Task: estimate the MACE-MPA-0 (machine-learned potential) result for Sn3GeSi2N8 (No. 6) ((001) biaxial strain, ε = -1.5%).
Answer: energy difference ΔE with respect to the unstrained lattice 3.903 meV atom⁻¹ and ⟨σ_∥⟩ (tension positive) -2.877 GPa

Task: estimate the PET-OMat-S+D3(BJ) (machine-learned potential) result for Cs4CdPb3Br12 (Im-3m) (-1.2% biaxial strain in the (001) plane).
Answer: volume per atom 39 Å³ per atom

Q: What does r²SCAN give for ordered Cd0.5Zn0.5Te (No. 156)?
A: The elastic tensor component C33 is 87.88 GPa, the elastic tensor component C44 is 15.41 GPa, the Poisson's ratio (Voigt–Reuss–Hill average) is 0.317, the longitudinal wave velocity of the polycrystalline aggregate is 3.464 km/s, the transverse elastic wave velocity in the polycrystal is 1.792 km/s and the Debye temperature Θ_D from the average sound velocity is 189.0 K.

Q: What does GGA-PBEsol give for TaReSi (No. 46) ((100) biaxial strain, ε = +1.5%)?
A: The D(E) averaged from about 0.4 eV below to about 0.4 eV above E_F is 0.490 states/eV per atom, the energy difference ΔE with respect to the unstrained lattice is 6.664 meV atom⁻¹ and the ⟨σ_∥⟩ (tension positive) is 4.626 GPa.

Task: estimate the r²SCAN result for TaAs (No. 186).
Answer: D(E) averaged from about 0.2 eV below to about 0.2 eV above E_F 0.459 states/eV per atom, Fermi-surface average of v_F 2.021 10⁵ m/s and energy difference ΔE with respect to the I41md phase 820.4 meV atom⁻¹

Q: What does GW (G0W0@PBE) give for GaAlO3 (No. 161)?
A: The theoretical lowest direct band-gap energy E_dir is 5.816 eV.
In experiments on GaAlO3 (alloy, R-3c), the band gap is 6.45 eV (film, XPS energy-loss onset).

Task: estimate the GGA-PBE result for SmSbTe (No. 129) ((110) biaxial strain, ε = +3%).
Answer: D(E) averaged from about 0.2 eV below to about 0.2 eV above E_F 2.514 states/eV per atom, spin polarisation in the vicinity of the Fermi level 79.20 %, largest local magnetic moment (spin contribution) 5.349 μ_B, energy difference ΔE with respect to the unstrained lattice 14.88 meV atom⁻¹ and ⟨σ_∥⟩ (tension positive) 2.507 GPa

Q: What does GGA-PBEsol give for AuInO2 (No. 166)?
A: The heat of formation is -1.0 eV/atom.